Computed values

When ordered W0.5Mo0.5Se2 (Pmma) is calculated with HSE06+D3, the calculated minimum direct band gap is 1.82 eV, the calculated band gap in the presence of spin-orbit coupling is 1.25 eV, the density ρ is 8.59 g/cm^3 and the decomposition energy ΔE_d (compound minus competing phases) is 13 meV/atom. When W0.5Mo0.5Se2 (monolayer, P63/mmc) is measured, the optical gap is 1.57 eV (monolayer, 300 K, photoluminescence). When W0.5Mo0.5Se2 (alloy, P63/mmc) is measured, the smallest direct gap is 1.6 eV (80 K, reflectance).